Computed values

Compound  Space group  Case  Method  Remark  Calculated band gap E_g [eV]  expt.
diamond cubic Si  Fd-3m  (111) surface, 12.6 Å film, hydrogen-capped  HSE06@PBE  -  1.57  bulk Si (diamond structure, Fd-3m): band gap 1.11 eV
LiIn2 (0001) surface  P-3m1  14.4 Å thin film  PBE  -  0.00  -
AlGa5Se5S  -  nanosheet  PBE0@PBE  -  3.73  -
VSnS2Se2  -  sheet  PBE  -  0.00  -
Zn3SO2  Cmc21  -  AM05  -  1.52  -
1T-TaS2  P-3m1  sheet, 2 layers  revPBE  -  0.00  -
2H-AlP (10-10) surface  -  13.5 Å thin film  HSE06  doubtful: the step to a band edge, which was taken from another method's bands, may not hold here  2.50  bulk AlP (F-43m): band gap 2.45 eV (300 K, indirect absorption edge)
BeZn2S2Te  Imm2  (010) surface, 3.9 Å film  PBE+D3(BJ)  -  1.93  -
CuFe  R-3m  (11-20) surface, 4.9 Å film  PBEsol  -  0.00  -
beta-Cu2HgI4  I-42m  (101) surface, 16.7 Å film  LDA  -  0.71  Cu2HgI4 (I-42m): band gap 1.96 eV (film, optical measurement)
TiCrS4  P2/m  -  HSEsol  -  0.00  -
Bi2Sb2Se3Te3  Pm  -  HSEsol  -  0.55  -
CuSn4  Ccce  (010) surface, 6.0 Å film  PBE  -  0.00  -
M-YTaO4  C2/c  (010) surface, 5.5 Å film  PBE  -  4.06  bulk YTaO4 (C2/c): band gap 5.0 eV (transmittance)
YAgSe2  P3m1  -  LDA  -  1.46  -
W2Ag (001) surface  Fmmm  13.9 Å thin film  r2SCAN+rVV10  -  0.00  -
α-SnSe  Pnma  sheet, 1 layer  HSE06@PBE  -  1.29  SnSe (alpha phase, Pnma): band gap 1.4 eV (few layers, film, 6 layers, 4.2 K, scanning tunneling spectroscopy)
Sc2CuAg  Fm-3m  -  LDA  -  0.00  -
Si2N2O  Cmc21  -  mBJ  -  6.62  -
Pd4GeSi (100) surface  C2/m  9.9 Å thin film  PBEsol  -  0.00  -
hexagonal CsCdBr3  -  -  PBE  -  2.90  optical gap 4.1 eV (experimental value quoted from earlier work)
RhPt (10-10) surface  R-3m  3.9 Å thin film  r2SCAN  -  0.00  -
Zn3SiGe2Cl18  -  nanosheet  GLLB-SC  -  4.27  -
alpha-SnO  P4/nmm  sheet, 4 layers  LDA (VWN)  -  0.48  SnO (P4/nmm): optical gap 4.2 eV (nanostructure, 1 layer, electron energy-loss onset)